Computed values

orthorhombic PrBS3 (Pna21) was studied in DFT (r2SCAN), where its average volume per atom equals 20.8 Å3/atom. Experiment gives PrBS3 (Pna21) a volume of 20.19 Å³/atom (298 K, diffraction).
Within DFT (r2SCAN), monoclinic Hf2Te (C2/m) is found to have a magnetic moment per atom of 0.00 μB per atom.
alpha-NaAlH4 was studied in hybrid DFT (HSE06), where its calculated minimum vertical gap between the valence and conduction bands equals 5.97 eV.
Li-doped (10^18.55 cm⁻³) SnS alloyed with 10% SnSe and grown at 400 °C with an anion share of 1 was studied in our DFT code (r2SCAN) (remark: an upper limit), where its log10 of the compensating charge concentration in cm⁻³ equals 12.
The (0 0 1) face of orthorhombic Ba2Pd2In (Immm) was studied in DFT (r2SCAN), where its surface energy per unit area equals 0.49 J m⁻².
Within VASP (PBE), B-doped Si(001) with +1% applied strain in As ambient (Δμ_As = −0.47 eV) is found to have a potential at the clearing threshold of -0.856 eV, an average surface stress τ_avg of 1.73 N/m, an absolute chemical potential offset from the nearest phase boundary of 0.39 eV and a ΔE_seg of 0.0108 eV.
LiSiBO4 (C2221) was studied in DFT (r2SCAN), where its enthalpy of formation equals -2.77 eV/atom.
Within DFT (r2SCAN), orthorhombic TlInAs4P10 (Pnma) is found to have a magnetic moment per atom of 0.00 μB per atom.
ZnTe grown at 520 °C (anion share 1) with Cu at a doping level of 10^16.9 cm⁻³ was studied in our DFT code (r2SCAN) (remark: in holes, at the solubility limit), where its log₁₀(doping limit/cm⁻³) equals 20.15.
Within HSE (33% exact exchange) defect energies in mass action, Be-doped (10^18.8 cm⁻³) GaAs alloyed with 16% GaP and grown at 1000 °C with an anion share of 0.58 is found to have a log₁₀ of the free-hole density nh in cm⁻³ of 18.77, a log10 of the solid solubility limit in atoms/cm³ of 20.22 and a supersaturation in energy terms of -0.699 eV.
Within DFT (r2SCAN), Mg3As2 (R32) is found to have a theoretical density of 3.13 g/cc. As measured, Mg3As2 (phase not stated) has a density of 3.15 g/cm³ (298 K).
Within the study of adsorption in HSE06 (starting from r2SCAN's structures), the (0 0 1) face of tetragonal AgCuZnCl4 (I-4) is found to have an energy of adsorption of CO from the Heyd–Scuseria–Ernzerhof (HSE06) functional of -0.61 eV.
ScBe3AlC3 (P21/m) was studied in DFT (r2SCAN), where its theoretical density equals 3.09 g/cc, its energy relative to competing phases equals 55 meV per atom and its cohesive energy per atom equals 5.63 eV/atom.
tetragonal ThSnF8 (P4bm) was studied in r2SCAN+rVV10, where its calculated bandgap energy equals 2.88 eV.
Within VASP (PBEsol with hybrid band edges), CuInSe2 grown at 680 °C (anion share 1, Cu share 0.8) with Li at a doping level of 10^15.7 cm⁻³ is found to have a log₁₀ of the free-hole density nh in cm⁻³ of 17.28, an acceptor depth of 0.0386 eV, a log10 of the compensating charge concentration in cm⁻³ of 20.57 and a supersaturation in energy terms of -1.16 eV.
Ba8Ge8H3 (Cmm2) was studied in r2SCAN+rVV10, where its average volume per atom equals 28.3 Å3/atom.